Simulation summary

Ca$_{4}$NAsTe [Cmcm, orthorhombic]
functional: DFT-PBEsol
volume: 23.9 Å³ per atom

Li$_{6}$AsO$_{5}$I [F$\bar{4}$3m, cubic]
functional: vdW-DF2
volume: 12.8 Å³ per atom

Zr$_{3}$PtS$_{3}$Se$_{5}$ [P3m1, trigonal]
functional: vdW-DF2
volume: 26.1 Å³ per atom

chalcopyrite MgSnAs$_{2}$
functional: vdW-DF3-opt2
volume: 28.1 Å³ per atom

alpha-AgGaO2 [R-3m]
functional: PET-MAD-S 1.6 (machine-learned potential)
volume: 12.0 Å³ per atom
lab value: AgGaO2 (Pna21): volume = 13.59 Å³/atom (293 K, diffraction)

Ga$_{5}$N$_{3}$P$_{2}$ [R$\bar{3}$m, rhombohedral]
functional: DFT (r2SCAN)
volume: 12.1 Å³ per atom

AlB2-type scandium diboride
functional: HSE12s
volume: 10.0 Å³ per atom
lab value: volume = 10.08 Å³/atom (diffraction)

wurtzite ZnTe [P63mc], +3% uniaxial strain along [0001]
functional: DFT (LDA)
volume: 27.1 Å³ per atom
lab value: unstrained ZnTe (P63mc): volume = 27.59 Å³/atom (diffraction)

CdMg$_{4}$S$_{4}$Se [I$\bar{4}$m2, tetragonal], biaxially strained by -1.5% in the (110) plane
functional: optB86b-vdW
volume: 23.7 Å³ per atom

Sr$_{2}$MgSb$_{2}$ [Cmc2$_{1}$, orthorhombic]
functional: DFT (r2SCAN)
volume: 34.3 Å³ per atom

GaScN2 [C2/m]
functional: HISS
volume: 10.3 Å³ per atom

AgCuHgSnS4 [I-4], +0.5% biaxial strain in the (100) plane
functional: DFT (r2SCAN)
volume: 23.0 Å³ per atom